First-principles data

formula	symmetry	case	lab value	theory	volume [Å³/atom]
Y₃Ag₂HgMg₃	Amm2	-	-	PBEsol	22.8
Li₂AuSb	F-43m	-	volume 16.71 Å³/atom (diffraction)	r²SCAN	17.5
SnF₄	I4/mmm	-0.8% biaxial strain in the (001) plane	unstrained SnF4 (I4/mmm): volume 13.01 Å³/atom (diffraction)	rev-vdW-DF2	13.2
CdIBr	P4/nmm	-	-	PET-OMat-S (machine-learned potential)	33.3